compound, symmetry, system, observed, functional, remark, result
trigonal Ga2TeSe, P3m1, "freestanding sheet, N = 2 layers", "GaTe0.5Se0.5 (alloy, monoclinic, C2/m): band gap = 1.8 eV (nanostructure, photoluminescence)", HSE06@PBE, -, computed band gap 1.63 eV
orthorhombic SnC2Si5, Amm2, -, -, DFT (PBEsol), -, formation energy 0.36 eV per atom
Zr2AlN, P63/mmc, "Ge substituting for Al, 25% Ge", -, DFT (PBEsol), -, electronic density of states near the Fermi level (within about 0.4 eV) 0.395 states/eV per atom
tetragonal Fe3Ni2, I4/mmm, "(110) surface plane, 7.1 Å thick film", -, DFT (PBEsol), -, electronic density of states near the Fermi level (within about 0.2 eV) 1.069 states/eV per atom; spin polarisation near the Fermi level -67.33 %; largest on-site spin moment 2.951 μ_B
trigonal SnGeSi4, P3m1, -, -, SCAN, doubtful: it includes the strain energy of another functional's geometry, formation energy 0.12 eV per atom
rhombohedral InGaNAs, R3m, "(11-20) surface plane, 3.8 Å thick film", -, DFT (PBE), -, surface formation energy 0.43 J/m^2
trigonal MgCdSe2, P3m1, "(11-20) surface plane, 8.6 Å thick film", -, DFT (PBE), -, CBM depth below vacuum 4.01 eV
HgZn5Te6, Cm, "(010) surface, 6.5 Å film", -, DFT (r2SCAN), -, computed band gap 1.81 eV